Formula	Symmetry	System	measured	Method	Remark	Result
trigonal Na₃ScBr₆	P3̄1c	-	-	G0W0 from r2SCAN (with r2SCAN's spin-orbit coupling added)	-	calculated G0W0+SOC direct band gap 6.38 eV; calculated G0W0+SOC direct–fundamental gap difference 0.06 eV
Cr2P	P-62m	-	-	r2SCAN+rVV10	-	heat of formation -0.4 eV per atom
Hf3TaRu4	P4/mmm	-	-	r2SCAN meta-GGA	-	calculated band gap E_g 0.0 eV
orthorhombic BaSrBi₃	Pnna	-	-	r2SCAN+rVV10	-	total magnetic moment per atom 0.0 μ_B/atom
hexagonal Ta₂AuAl₃	P6₃/mmc	(213̄0)-oriented surface	-	r2SCAN meta-GGA	-	WF 4.4 eV
hexagonal Sc₂O₂S	P6₃/mmc	-	-	DD-RSH-CAM	-	calculated E_g (DD-RSH-CAM) 3.81 eV
orthorhombic CuGaTeSe	I2₁2₁2₁	Se-site Bi (BiSe)	-	r2SCAN+rVV10, against HSE06's band edges	-	defect acceptor level above the valence band edge 0.32 eV; deepest defect level measured from the nearest band edge 0.32 eV
monoclinic Ag₂MgSiS₄	Pc	-	-	HSE06+D3	-	total magnetic moment per atom 0.0 μ_B/atom
alpha-Al₄SiC₄	-	-	band gap 2.5 eV (hexagonal wurtzite-type Al4SiC4, phase modulated spectroscopic ellipsometry)	G0W0 with the Wannier-Mott model (from r2SCAN)	estimated for the indirect exciton, with the direct one at 2.85 eV, and with the binding by the Wannier-Mott model	calculated optical band gap (G0W0-BSE) 2.14 eV
tetragonal Pd₄Se	P4̄2₁c	(001)-oriented surface	-	r2SCAN+rVV10	-	surface energy σ 1.5 J m-2
tetragonal SrCu₂S₂	I4₁/amd	-	-	HSE06 hybrid DFT	-	calculated E_g^dir 3.07 eV
orthorhombic Co₃Ga₂Ge₂	Immm	(010)-oriented surface	-	r2SCAN+rVV10	-	surface energy σ 1.5 J m-2
hexagonal ScRuIn	P6̄2m	-	-	r2SCAN meta-GGA	-	calculated band gap E_g 0.0 eV
CaLaCrMoO6	Pc	-	-	r2SCAN+U	-	cell volume per atom 12 Å^3/atom
rhombohedral In₃Te₂	R3̄m	He in an interstitial position (Heᵢ)	-	r2SCAN meta-GGA	-	E_b of one added He atom -0.82 eV; excess volume of the cell with one added He atom over the pristine cell 13.1 Å^3; change in the cell's net magnetic moment due to a single helium interstitial 0.00 μ_B
monoclinic Pb₁₆Tm₇LuSb₈O₄₈	C2	-	-	r2SCANh	-	heat of formation -2.1 eV per atom
triclinic SbTe₂F₆	P1̄	-	-	G0W0 from r2SCAN (with r2SCAN's spin-orbit coupling added)	-	calculated G0W0+SOC direct band gap 2.58 eV; calculated G0W0+SOC direct–fundamental gap difference 0.30 eV
GdFeNi4	P-6m2	(10-10) surface	-	r2SCAN meta-GGA	on the GdNi side of (10−10), N next to Gd, H to Gd and Ni	r2SCAN E_act for NH₃_ads dissociation 0.66 eV; energy of dissociatively adsorbed NH₃ with adjacent fragments, using the r²SCAN functional -2.20 eV; E_TS for NH₃ dissociation in r2SCAN -0.172 eV
orthorhombic Nb₄Mo₃Ru	Pmmm	(112)-oriented surface	-	r2SCAN meta-GGA	-	surface energy σ 2.8 J m-2
Gd3GaO6	Cmc21	-	-	HSE06 hybrid DFT	-	calculated E_g^dir 5.43 eV; bandgap calculated with spin–orbit coupling (SOC) 5.26 eV
Mn3WO6	R-3	neutral Mn vacancy, Mn-rich	-	r2SCAN+U	-	formation energy 3.1 eV
monoclinic Ti₃₀Ta₆C₃₀O	P2/m	no spin	-	r2SCAN meta-GGA	-	cell volume per atom 11 Å^3/atom
monoclinic NaBiO₂	C2/c	-	volume 15.60 Å³/atom (diffraction)	r2SCAN+rVV10	-	cell volume per atom 15 Å^3/atom
orthorhombic Rb₂Hg₃Se₄	Ibam	-	-	r2SCAN+rVV10	-	B_0 26 GPa
monoclinic YAlSe₃	P2₁/c	(100)-oriented surface	-	r2SCAN+rVV10	-	valence band maximum below the vacuum level 6.6 eV
CuAu-ordered Ga2AsP	P-4m2	(112) surface	-	the study of adsorption in HSE06 (starting from r2SCAN's structures)	-	E_ads(O) from HSE06 0.87 eV; E_ads(S) from HSE06 0.27 eV; E_ads(O) − E_ads(S) (HSE06) 0.60 eV
monoclinic MnVTe₃	P2₁/m	-	-	r2SCAN+rVV10	-	cell volume per atom 25 Å^3/atom
orthorhombic HgZn₃Se₄	Pmn2₁	Se-site O (OSe)	-	the study of a defect (r2SCAN+rVV10, against HSE06's band edges)	-	ΔE_f of the defect at midgap under optimal growth conditions for its formation 0.92 eV; defect formation energy at mid-gap on the lowest-energy site under the most favorable growth conditions 0.92 eV
La5Al9	R-3m	-	-	r2SCAN meta-GGA	the magnetic order is undecided	total magnetic moment per atom 0.0 μ_B/atom
orthorhombic BaZnF₄	Cmc2₁	-	-	r2SCAN meta-GGA	-	calculated band gap E_g 5.4 eV
tetragonal CdAs₂	P4₃2₁2	-	CdAs2 (I4122): formation enthalpy -18 kJ/mol	HSE06 hybrid DFT	-	heat of formation -0.1 eV per atom
tetragonal LiCuO	I4/mmm	neutral vacancy on the O sublattice (VO)	-	r2SCAN meta-GGA	-	vacancy-induced change in total magnetic moment 0.00 μ_B